Calculated properties

Within r2SCAN+SOC, VMoSi2C4 (P3m1) (pressure: 4 GPa) is found to have a mean atomic volume of 11.1 Å³/atom.

Within r2SCAN+rVV10, BaPdSb (P-6m2) is found to have a mean atomic volume of 29.7 Å³/atom.

Mn2NiPt9 (P-3m1) was studied in PBEsol, where its mean atomic volume equals 14.3 Å³/atom.

ordered Ac2Se0.5S1.5Te (Cm) was studied in MACE-MPA-0+D3(BJ) (machine-learned potential), where its mean atomic volume equals 31.9 Å³/atom.

ordered InSe0.5S0.5 (Cm) was studied in MACE-MPA-0+D3(BJ) (machine-learned potential), where its mean atomic volume equals 24.9 Å³/atom.

ZrAuAl (F-43m) was studied in r2SCAN, where its mean atomic volume equals 20.7 Å³/atom.

CaSiAs2 (I-42d) was studied in PBEsol0, where its mean atomic volume equals 23.4 Å³/atom.

Within PBEsol, CaRhSn5 (P4/mmm) is found to have a mean atomic volume of 23.7 Å³/atom.

Within PET-OMAD-S (machine-learned potential), IrGe (P63/mmc) is found to have a mean atomic volume of 16.0 Å³/atom. In experiments on IrGe (Pnma), the volume is 15.37 Å³/atom (diffraction).

TiZr2S2Se4 (C2/m) was studied in rVV10, where its mean atomic volume equals 23.9 Å³/atom.

Within PET-MAD-S 1.6+D3(BJ) (machine-learned potential), LiHg2AlSe4 (I-4) (+1% biaxial strain in the (110) plane) is found to have a mean atomic volume of 25.9 Å³/atom.

Within r2SCAN, Li3BrICl (Cc) is found to have a mean atomic volume of 25.8 Å³/atom.

Within r2SCAN+SOC, TaTiPd2 (P4mm) is found to have a mean atomic volume of 16.0 Å³/atom.

SrCa2Te3 (P-3m1) was studied in PBEsol, where its mean atomic volume equals 32.7 Å³/atom.

Within PBEsol, Nb3WSn2 (Amm2) is found to have a mean atomic volume of 18.2 Å³/atom.

Ir2Rh2Cu (Cm) was studied in LDA, where its mean atomic volume equals 13.1 Å³/atom.

ordered ZnS0.8Se0.2 (I-4) was studied in PBEsol, where its mean atomic volume equals 19.8 Å³/atom.

In2B3P4As (R3m) was studied in LDA, where its mean atomic volume equals 15.6 Å³/atom.

ordered La2PtSi2.5Ge0.5 (Fmm2) was studied in HSE06, where its mean atomic volume equals 22.0 Å³/atom.

TaWSe3S (Pm) (-0.75% (001) biaxial strain) was studied in r2SCAN+D3(BJ), where its mean atomic volume equals 20.2 Å³/atom.

ScPt2In (P4/mmm) was studied in r2SCAN+SOC, where its mean atomic volume equals 17.6 Å³/atom.

Within PBEsol, ordered Ga0.25Al0.75N (P-4m2) (+2% (100) biaxial strain) is found to have a mean atomic volume of 11.0 Å³/atom.

Within MACE-MPA-0 (machine-learned potential), RbSbO2 (C2/c) is found to have a mean atomic volume of 22.3 Å³/atom.

Within SevenNet-l3i5 (machine-learned potential), Sr2CN2F2 (P-3m1) (+1% uniaxial strain parallel to [1-100]) is found to have a mean atomic volume of 17.5 Å³/atom.

Within r2SCAN, BaCa3O4 (Pm-3m) is found to have a mean atomic volume of 16.1 Å³/atom.

Ti2BiSb3 (Fmm2) was studied in r2SCAN+rVV10, where its mean atomic volume equals 22.0 Å³/atom.

Within PBEsol, NiAu2In (P4/mmm) is found to have a mean atomic volume of 16.2 Å³/atom.

ordered Sc0.5In0.25Al0.25N (P2/m) was studied in N12, where its mean atomic volume equals 10.7 Å³/atom.

rutile SnO2 (+3.6% (110) biaxial strain) was studied in rigid-ion Morse (force field), where its mean atomic volume equals 12.7 Å³/atom. When unstrained SnO2 (P42/mnm) is measured, the volume is 11.92 Å³/atom (diffraction).

Rb2CaBrClI2 (Immm) was studied in SevenNet-0 (machine-learned potential), where its mean atomic volume equals 41.4 Å³/atom.

GaAl3N3As (Pm) was studied in HSE06, where its mean atomic volume equals 13.1 Å³/atom.

MoMn2Pt (P4/mmm) was studied in TM (remark: doubtful: it relaxed to a cell whose proportions differ from the given one's by over 8%), where its mean atomic volume equals 13.7 Å³/atom.